{"formula": "cubic perovskite cesium niobate", "xc": "r²SCAN", "cell parameter a [Å]": 4.123, "volumetric mass density [g cm⁻³]": 6.487, "average nearest-neighbor distance [Å]": 2.232, "average distance between Nb and its 6 nearest neighbours [Å]": 2.061}
{"formula": "InGaPSb", "sg": "Cm", "xc": "PET-OMAD-S (machine-learned potential)", "volume [A^3/atom]": 26.8}
{"formula": "K4ZnAs2", "sg": "R-3m", "case": "(11-20) face, film thickness 8.5 Å", "xc": "PBEsol+D3(BJ)", "remark": "doubtful: it includes the strain energy of another functional's geometry", "γ_surf [J m-2]": 0.54}
{"formula": "InSc2N3", "case": "(10-10)-oriented film, roughly 11 Å in thickness, a {211} face of the cubic parent, outermost nitrogen substituted with phosphorus", "xc": "GGA-PBE", "average nearest-neighbor distance [Å]": 2.229, "thickness excluding van der Waals radii [Å]": 11.74, "distance from a substituted site to the nearest host atom in the film [Å]": 2.554}
{"formula": "ordered WS1.25Se0.75", "sg": "Cm", "case": "2D sheet, 2L", "xc": "HSE06@PBE", "theoretical E_gap [eV]": 1.69}
{"formula": "wurtzite indium phosphide", "sg": "P63mc", "observed": "InP (P63mc): band gap 1.42 eV (nanostructure, 300 K, photoluminescence)", "xc": "HSE06+D3(BJ)", "theoretical largest gap near EF [eV]": 1.436, "theoretical electronic gap between occupied and empty levels [eV]": 1.436}
{"formula": "ditantalum silicide", "sg": "I4/mcm", "case": "Sn_Si, dopant: Sn, 25%", "xc": "r²SCAN", "cell parameter a [Å]": 6.242, "lattice constant c [Å]": 5.190, "⟨d⟩ from the doped site to its 10 NNs [Å]": 2.743, "lattice volume change on a per-atom basis [%]": 5.275}
{"formula": "ordered Ga0.5Al0.5N", "sg": "Cm", "case": "In_Al (site 1 of 3), 1-in-9 replacement", "xc": "MACE-MPA-0 (machine-learned potential)", "substitution energy E_sub [eV]": 3.31}
{"formula": "CoAg", "sg": "P-6m2", "xc": "GGA-PBEsol", "D(E) averaged from about 0.2 eV below to about 0.2 eV above EF [states/eV per atom]": 1.176, "mean Fermi velocity ⟨vF⟩ [10⁵ m/s]": 2.961, "spin polarization P close to the Fermi level [%]": -74.89, "maximum atom-resolved spin moment [μB]": 1.874}
{"formula": "ordered MoSe0.25Te1.75", "sg": "P3m1", "case": "neutral Mo_Te (site 5 of 7), 36-atom supercell, referenced to the pure elements", "xc": "DFT-LDA", "remark": "doubtful: it includes the strain energy of another functional's geometry", "formation energy E_f [eV]": 4.19}
{"formula": "ScVTe10", "sg": "Amm2", "xc": "PBE+D3(BJ)", "cell parameter a [Å]": 13.30, "lattice parameter b [Å]": 3.863, "lattice constant c [Å]": 14.35, "volumetric mass density [g cm⁻³]": 6.179, "average nearest-neighbor distance [Å]": 2.825, "average interlayer spacing [Å]": 7.176}
{"formula": "LaCu2Ni3", "sg": "P6/mmm", "observed": "formation enthalpy -128.3 kJ/mol (298 K)", "xc": "PET-OMat-S (machine-learned potential)", "E_form [eV/atom]": -0.26}
{"formula": "NbWS2Te2", "sg": "P-6m2", "xc": "DFT-LDA", "D(E) averaged from about 0.4 eV below to about 0.4 eV above EF [states/eV per atom]": 0.514}
{"formula": "ZrMoS4", "sg": "P-6m2", "case": "neutral S_Mo, calculated in a cell of 24 atoms", "xc": "rev-vdW-DF2", "mean outward displacement of first-shell atoms from the defect site [Å]": 0.092, "greatest distance moved by any host atom [Å]": 0.143}
{"formula": "A15 Cr3Ir", "case": "Au_Ir, dopant: Au, 25%", "xc": "MS2", "remark": "doubtful", "D(E) averaged from about 0.4 eV below to about 0.4 eV above EF [states/eV per atom]": 1.237}
{"formula": "SnSiGe2", "sg": "P31m", "xc": "PET-OMat-S (machine-learned potential)", "formation energy referenced to the P3m1 phases of SnGe3 and SnSi3 [meV per atom]": 3.572}